{"formula": "tetragonal YSc₂Pd₃", "sg": "P4/mmm", "xc": "r²SCAN-L", "remark": "doubtful: it includes the strain energy of another functional's geometry", "formation energy per atom [eV/atom]": -0.84}
{"formula": "rhombohedral Sn₄SSeTe₂", "sg": "R3m", "case": "+3.6% biaxial strain in the (11-20) plane", "xc": "revPBE0", "remark": "doubtful: the cells may differ in a second way, such as a distortion that only some of them made, so their differences needn't come from the stated change", "calculated energy gap [eV]": 1.01}
{"formula": "PdAu2Zn", "sg": "I-4m2", "xc": "DFT-r2SCAN", "density of states within about 0.2 eV of the Fermi energy [states/eV per atom]": 0.236, "average electron speed at the Fermi level [10⁵ m/s]": 11.43, "orientationally averaged unscreened plasma frequency [eV]": 7.222, "ab-plane unscreened plasma frequency [eV]": 6.272, "free-carrier plasma energy in the c direction [eV]": 8.821, "direction-averaged ρλ [10⁻¹⁶ Ω m²]": 10.96}
{"formula": "trigonal Hg₂ZnSe₃", "sg": "P3m1", "case": "at 2 GPa", "xc": "HSEsol", "calculated energy gap [eV]": 0.40}
{"formula": "rhombohedral Ca₂IrNi", "sg": "R3m", "xc": "r²SCAN+D3(BJ)", "density of states within about 0.2 eV of the Fermi energy [states/eV per atom]": 0.904, "average electron speed at the Fermi level [10⁵ m/s]": 2.658, "spin polarization P close to the Fermi level [%]": -51.28, "largest single-site spin moment (m_max) [Bohr magnetons]": 0.240}
{"formula": "cubic CrMn₂Pd", "sg": "Fm3̄m", "xc": "DFT-r2SCAN", "formation energy per atom [eV/atom]": 0.09}
{"formula": "tetragonal CaPbSe₂", "sg": "P4/mmm", "xc": "DFT-r2SCAN", "atomic volume [A^3/atom]": 28.0}
{"formula": "cubic RuAgZnSn", "sg": "F4̄3m", "xc": "MACE-MPA-0 (machine-learned potential)", "formation energy per atom [eV/atom]": 0.07}
{"formula": "Ba3GaO5", "sg": "I4/mcm", "xc": "SCAN+rVV10", "density of states within about 0.4 eV of the Fermi energy [states/eV per atom]": 1.036}
{"formula": "Li3Ba2SrP3", "sg": "R32", "xc": "DD-RSH-CAM", "calculated energy gap [eV]": 1.55}
{"formula": "monoclinic Zn₂PdPt₃Si₄", "sg": "C2", "xc": "r²SCAN+SOC", "formation energy per atom [eV/atom]": -0.48}
{"formula": "rhombohedral hafnium indium carbide", "sg": "R3m", "xc": "TM", "density of states within about 0.2 eV of the Fermi energy [states/eV per atom]": 0.247, "average electron speed at the Fermi level [10⁵ m/s]": 6.160, "ΔE relative to P63/mmc [meV/atom]": 25.77}
{"formula": "cubic TiVZn₄", "sg": "F4̄3m", "xc": "r²SCAN-L", "remark": "not the ground state; doubtful: differences from other cells or methods may come from unequal k-meshes, smearings or other settings", "largest single-site spin moment (m_max) [Bohr magnetons]": 2.118}
{"formula": "trigonal MgCd₂S₃", "sg": "P3̄m1", "case": "+3% biaxial strain in the (0001) plane", "xc": "RS-DDH", "calculated Eg^dir [eV]": 2.532}
{"formula": "cubic CrRh₃", "sg": "Pm3̄m", "xc": "rVV10", "magnetic moment per atom [μB/atom]": 0.30}
{"formula": "monoclinic K₂Pb₂S₃", "sg": "C2/m", "xc": "DFT (LDA)", "formation energy per atom [eV/atom]": -0.85}
{"formula": "trigonal Ti₆N", "sg": "P3̄1m", "xc": "PET-MAD-S 1.6 (machine-learned potential)", "remark": "without LO-TO splitting", "highest-frequency Γ mode without LO–TO splitting [cm-1]": 537}
{"formula": "orthorhombic CsCuCdSe₂", "sg": "Cmme", "xc": "DFT-HSE06", "calculated energy gap [eV]": 2.76}
{"formula": "tetragonal In₂Al₂PAs₃", "sg": "P4̄m2", "case": "+2% biaxial strain in the (110) plane", "xc": "HSE12", "remark": "without LO-TO splitting", "highest-frequency Γ mode without LO–TO splitting [cm-1]": 378}
{"formula": "fergusonite lanthanum niobate", "case": "+1.2% biaxial strain in the (001) plane", "xc": "DFT-r2SCAN", "atomic volume [A^3/atom]": 14.2, "lab value": "unstrained LaNbO4 (C2/c): volume = 13.85 Å³/atom (diffraction)"}
{"formula": "RbKLiTiOF5", "sg": "Imm2", "xc": "SCAN", "calculated energy gap [eV]": 4.59}
{"formula": "rhombohedral MgBeZn₂S₄", "sg": "R3m", "xc": "DFT-r2SCAN", "lowest zone-centre optic mode frequency (negative when imaginary) [cm-1]": 58.87, "300 K lattice thermal conductivity (LTC) transverse to the c axis [W m⁻¹ K⁻¹]": 12.35}
{"formula": "hexagonal Mg₃Zr", "sg": "P6̄m2", "xc": "DFT-PBEsol", "phonon-limited basal-plane resistivity at room temperature [μΩ·cm]": 17.06, "phonon-limited electrical resistivity ρc at room temperature [μΩ·cm]": 25.40, "electron-phonon interaction constant lambda": 0.440, "electron mean free path λ (300 K) [nm]": 8.338}
{"formula": "monoclinic La₃Bi₆Sb₂As", "sg": "C2/m", "xc": "DFT (LDA)", "density of states within about 0.4 eV of the Fermi energy [states/eV per atom]": 0.541, "enthalpy of mixing ΔH_mix from the P4/mmm end members LaBi₂Sb and LaBi₂As [meV/atom]": -0.967}